Computed values

DFT-PBE predicts that monoclinic ordered Ta0.5Nb0.5W (space group C2/m, No. 12) (C2/m ordered phase, 44% dissimilar pairs) has a cell length a of 5.606 Å, a unit-cell parameter b of 9.151 Å, a c-axis lattice parameter of 2.806 Å, a mass per unit volume of 15.71 g cm⁻³ and a mean nearest-neighbour distance of 2.801 Å.
PET-OMAD-S (machine-learned potential) gives cubic intermetallic Ca2La (space group Fd-3m, No. 227) a bulk modulus of 46 GPa.
As measured, RuTi (Pm-3m) has a volume of 14.47 Å³/atom (diffraction). DFT-PBEsol gives B2 RuTi (space group Pm-3m) a mean atomic volume of 14.1 Å3/atom.
DFT-PBE predicts that Cd2MgWO6 (space group I4/m) has a wavenumber of the lowest-lying optical phonon at the Brillouin zone centre (negative if imaginary) of -166.7 1/cm, a mean high-frequency relative permittivity of 5.856 and a directionally averaged long-wavelength refractive index of 2.420.
DFT-PBEsol predicts that cubic intermetallic AgAu2Pt (space group F-43m, No. 216) has an electronic DOS in a window of about ±0.2 eV centered on the Fermi energy of 0.324 states/eV per atom and a Fermi velocity averaged over the Fermi surface of 9.076 10⁵ m/s.
DFT-r2SCAN gives trigonal ordered Ta0.5Nb0.5N (space group P-3m1, No. 164) (+2.25% shear, axes [1-100] and [0001]) an electronic DOS in a window of about ±0.2 eV centered on the Fermi energy of 0.175 states/eV per atom.
RPBE gives hexagonal Br3 Cu1 P1 Rb4 (space group P-6m2, No. 187) a formation enthalpy of -1.28 eV atom⁻¹.
rev-vdW-DF2 predicts that BaSrHf2O6 (space group P4/mmm) has a computed bandgap energy of 3.68 eV.
EAM (force field) predicts that orthorhombic intermetallic TiAl2 (space group Cmmm, No. 65) (ε = +2% along [010], all other strain components zero) (remark: without LO-TO splitting) has a highest optical phonon frequency at Γ of 384 1/cm.
When unstrained ZnSnO3 (R-3) is measured, the optical gap is 3.7 eV (at an unstated temperature, by optical absorption). PBE0@PBE predicts that monoclinic zinc tin oxide ZnSnO3 (space group C2/m, No. 12) (+1.6% (100) biaxial strain) has a computed Eg (direct) of 3.046 eV.
DFT-PBEsol gives orthorhombic intermetallic Ag3Zn3CdSn (space group Pmm2, No. 25) (+0.8% (100) biaxial strain) a computed bandgap energy of 0.00 eV.
PET-OMAD-S (machine-learned potential) predicts that orthorhombic Cd2 S5 Se1 Te2 Zn6 (space group Cmm2, No. 35) (+2% (001) biaxial strain) has a mean atomic volume of 23.3 Å3/atom.
DFT-PBEsol predicts that orthorhombic As7 Ga4 In4 Sb1 (space group Amm2, No. 38) (uniaxially strained by -2.4% along [100]) has a strain energy Es of 3.976 meV per atom and a σ (uniaxial, tension positive) of -2.068 GPa.
DFT-PBEsol gives tetragonal ordered Mg0.6Zn0.4O (space group I4/mmm, No. 139) a mean atomic volume of 9.5 Å3/atom.
GFN1-xTB (tight binding) gives rhombohedral ordered In0.75Al0.25N (space group R3m, No. 160) (-3% (10-10) biaxial strain) a mean atomic volume of 15.6 Å3/atom.
rev-vdW-DF2 gives rhombohedral Co2 F1 N1 (space group R3m, No. 160) a net magnetic moment μ of 0.47 Bohr magnetons per atom.
PBE+U gives monoclinic manganese molybdenum oxide Mn5MoO8 (space group C2, No. 5) a cell length a of 20.27 Å, a unit-cell parameter b of 6.348 Å, a c-axis lattice parameter of 5.537 Å and a lattice angle β of the conventional cell of 98.60 °.
MS2 predicts that α-quartz-type CO2 has a computed Eg (direct) of 7.325 eV.
DFT-PBE predicts that orthorhombic intermetallic CoPtPdMn (space group Pmmm, No. 47) (remark: not the ground state) has a mass per unit volume of 12.30 g cm⁻³, a mean nearest-neighbour distance of 2.688 Å, a cell length a of 3.729 Å, a unit-cell parameter b of 3.871 Å, a c-axis lattice parameter of 3.885 Å and a mean distance d_avg of the 12 nearest atoms from the Mn site of 2.707 Å.
DFT (LDA) gives HgZnF4 (space group Cmmm) a formation enthalpy of -1.99 eV atom⁻¹.
PBE+D3(BJ) gives bayerite H3AlO3 a minimum distance from O to its nearest neighbors of 0.980 Å and a longest center-to-vertex distance in the O coordination polyhedron of 0.988 Å.
DFT-PBEsol predicts that tetragonal Br2 C1 O3 Pb2 (space group P4/mbm, No. 127) (at a pressure of 7.5 GPa) has a direction-averaged hole mass mh (harmonic mean) of 0.643 mₑ.
DFT-r2SCAN gives trigonal aluminum yttrium scandium oxide Al2YSc3O9 (space group P3m1, No. 156) an electron effective mass m* of 1.24 mₑ.
In experiments on SnO (P4/nmm), the volume is 17.48 Å³/atom (diffraction). rev-vdW-DF2 gives α-SnO a mean atomic volume of 17.9 Å3/atom.
DFT-PBEsol predicts that orthorhombic cobalt nickel silicide CoNi4Si10 (space group Immm, No. 71) (-1.2% (001) biaxial strain) has a mean atomic volume of 12.7 Å3/atom.
DFT-HSE06 gives hexagonal indium scandium yttrium nitride InScY4N6 (space group P-6m2, No. 187) a computed Eg (direct) of 1.802 eV.
DFT (LDA) predicts that trigonal Al2 N1 P1 (space group P3m1, No. 156) has a mean atomic volume of 14.6 Å3/atom.
revPBE gives tetragonal intermetallic RuNi (space group P4/mmm, No. 123) a formation enthalpy of 0.16 eV atom⁻¹.
Experiment gives unstrained Sn3PO4F3 (R3) a band gap of 4.31 eV (powder, 295 K, diffuse reflectance). DFT-PBE predicts that Sn3PO4F3 (space group R3) (+1.6% uniaxial strain along [1-100]) has a computed bandgap energy of 3.84 eV.
DFT-PBEsol gives rhombohedral gallium aluminum sulfide GaAlS3 (space group R-3c, No. 167) a formation enthalpy of -0.77 eV atom⁻¹.
rev-vdW-DF2 gives trigonal Re2 S1 Se1 Te2 (space group P3m1, No. 156) (with the lattice vectors of W2SSeTe2) a net magnetic moment μ of 0.00 Bohr magnetons per atom.
DFT-PBEsol predicts that Zr3Ta3Mo2Si4 (space group Amm2) (+3.6% shear strain between [100] and [001]) has an electronic DOS in a window of about ±0.4 eV centered on the Fermi energy of 0.644 states/eV per atom, a strain energy Es of 9.244 meV per atom and a tangential stress of 5.026 GPa.